First-principles data

Formula  Space group  Case  Theory  Remark  E_f [eV atom⁻¹]  experiment
BiGaO3  C2/m, #12  -  MACE-MPA-0 (machine-learned potential)  -  -1.66  -
Ba3PbSn4O12  Pmm2  -  MACE-MPA-0 (machine-learned potential)  -  -2.13  -
MnBO3  R-3, #148  -  LAK  doubtful: it includes the strain energy of another functional's geometry  -2.36  -
WTaS3Se  P3m1, #156  -  PBE+D3(BJ)  -  -0.95  -
LaAuCoGe2  I-4m2, #119  -  DFT (r2SCAN)  doubtful: it includes the strain energy of another functional's geometry  -0.58  -
Cu2GaAlTe4  I-4, #82  -  LAK  doubtful: it includes the strain energy of another functional's geometry  -0.40  -
Ta3TiSe8  -  2D sheet  DFT-LDA  -  -0.85  -
NiSbS2Te2  P-6m2  -  PET-OMat-S (machine-learned potential)  -  0.07  -
TiSi3O8  R3m, #160  -  DFT (PBEsol)  -  -2.86  -
NaI  Cmmm, #65  -  PET-OMAD-S (machine-learned potential)  doubtful: it includes the strain energy of another functional's geometry  -1.26  NaI (Fm-3m): formation enthalpy = -288 kJ/mol (298 K)
ReMoS2Te2  P3m1, #156  -  PBE+D3(BJ)  -  -0.34  -
PtNi3  Cmmm, #65  -  PW91  -  -0.03  -
NdFeCoGe2  I-4m2  -  DFT (PBEsol)  -  -0.56  -
geikielite (MgTiO3)  R-3  -  DFT (PBEsol)  -  -3.02  formation enthalpy = -1570 kJ/mol (298 K, Kubaschewski's thermochemical tables)
HfC  P6_3/mmc, #194  NiAs-type before relaxation  PET-MAD-S 1.6 (machine-learned potential)  -  -0.57  HfC (Fm-3m): formation enthalpy = -227 kJ/mol, or -1.176 eV/atom (298 K, combustion calorimetry)
ordered Mg0.5Zn0.5O  Pmm2, #25  Pmm2 ordered phase  DFT (PBEsol)  -  -2.08  -
TiBiSc2O6  R32  -  AM05  doubtful: it includes the strain energy of another functional's geometry  -2.56  -
NaBiTi2O6  R3, #146  -  DFT (r2SCAN)  -  -2.64  -
YScV2O6  P-3m1, #164  ferromagnetically ordered  DFT (PBEsol)  doubtful: it includes the strain energy of another functional's geometry  -2.88  -
Y3ScIn4Ga4N12  P3m1, #156  -  DFT (PBE)  doubtful: it includes the strain energy of another functional's geometry  -0.41  -
Cs2RbFe3F9  R-3m, #166  -  PBE+U  -  -2.76  -
Ca2ZnGe  Fmmm, #69  -  PBE+D3  -  -0.46  -
Ga3NPAs  Cm, #8  -  DFT (PBEsol)  -  -0.30  -
Hg4MgSeTe4  R3m, #160  -  r²SCAN+D3(BJ)  -  -0.34  -
InAlPSb  Pmm2, #25  -  PET-OMat-S (machine-learned potential)  -  0.16  -
Ba3Sn2O7  I4/mmm  -  DFT (r2SCAN)  -  -2.62  -
Sb2Se8I  I422  -  TPSS  doubtful: it includes the strain energy of another functional's geometry  0.03  -
NbZrTi2Si4  Pm, #6  -  DFT (r2SCAN)  doubtful: it includes the strain energy of another functional's geometry  -0.77  -
MoCrB2  I4_1md, #109  -  MACE-MPA-0 (machine-learned potential)  -  -0.49  -
Mg2CdZn5O8  R3m, #160  -  SCAN  doubtful: it includes the strain energy of another functional's geometry  -1.88  -
PbSnZr2O6  P4/mmm, #123  -  DFT-LDA  -  -2.80  -
NaLiI2O6  Pc, #7  -  MACE-MPA-0 (machine-learned potential)  -  -1.12  -